{"formula": "Mn3In2O8", "sg": "#2", "xc": "HSE", "computed E_gap [eV]": 0.16}
{"formula": "Na3Fe2Br8", "sg": "#12", "xc": "HSE", "computed E_gap [eV]": 0.85}
{"formula": "K2Np2PuSe6", "sg": "#12", "xc": "HSE", "computed E_gap [eV]": 1.12}
{"formula": "monoclinic Cu2GeS3", "sg": "Cc", "case": "on the r2SCAN structure", "xc": "G0W0@PBE", "computed E_gap [eV]": 0.73, "measured": "band gap = 1.59 eV (exciton photoluminescence)"}
{"formula": "K2Mn2Br7", "sg": "P-1", "xc": "HSE", "computed E_gap [eV]": 0.65}
{"formula": "Y3Sc3RhSi2", "sg": "#38", "xc": "r²SCAN", "computed E_gap [eV]": 0.00}
{"formula": "K2Ce2CrSe6", "sg": "#12", "xc": "HSE", "computed E_gap [eV]": 1.67}
{"formula": "CoSb3", "sg": "Im-3", "case": "on the r2SCAN structure", "xc": "G0W0@HSE06", "computed E_gap [eV]": 0.74, "measured": "band gap = 0.04 eV (from Shubnikov-de Haas data, p-type)"}
{"formula": "Cs3K2ScF9", "sg": "P-3m1", "xc": "HSE", "computed E_gap [eV]": 0.24}
{"formula": "ZrCl3", "sg": "#193", "xc": "r²SCAN", "computed E_gap [eV]": 0.26}
{"formula": "NiCrCl6", "sg": "P-31m", "xc": "HSE", "computed E_gap [eV]": 0.11}
{"formula": "CuAl2S4", "sg": "#121", "xc": "HSE", "computed E_gap [eV]": 0.19}
{"formula": "Li2CeScSe4", "sg": "#10", "xc": "HSE", "computed E_gap [eV]": 2.22}
{"formula": "CdSn0.65Si0.35As2", "sg": "#122", "case": "disordered solid solution", "xc": "HSE", "computed E_gap [eV]": 0.63}
{"formula": "ScNb6Cl18", "sg": "#148", "xc": "r2SCAN+rVV10", "computed E_gap [eV]": 0.28}
{"formula": "SrAlIrO6", "sg": "P312", "xc": "HSE", "computed E_gap [eV]": 0.98}
{"formula": "MnZr6Br12", "sg": "#148", "xc": "r2SCAN+rVV10", "computed E_gap [eV]": 0.25}
{"formula": "palmierite-type Ba3V2O8", "case": "on the r2SCAN structure", "xc": "G0W0@r2SCAN, plus r2SCAN's shift by spin-orbit coupling", "computed E_gap [eV]": 5.92, "measured": "band gap = 3.8 eV (powder, diffuse reflectance)"}
{"formula": "weberite-type Ag2Te2O7", "xc": "GW (G0W0@HSE06)", "computed E_gap [eV]": 1.41}
{"formula": "Ag4InF8", "sg": "#166", "xc": "HSE", "computed E_gap [eV]": 0.11}
{"formula": "Ag2SeO4", "sg": "#70", "xc": "GW (G0W0@r2SCAN)", "computed E_gap [eV]": 2.97}
{"formula": "KF5", "sg": "#2", "xc": "HSE", "computed E_gap [eV]": 4.14}
{"formula": "half-Heusler TbNiSb", "xc": "GW (G0W0@r2SCAN)", "remark": "4f levels left out", "computed E_gap [eV]": 0.59}
{"formula": "V2Se3", "sg": "#15", "xc": "HSE", "computed E_gap [eV]": 0.20}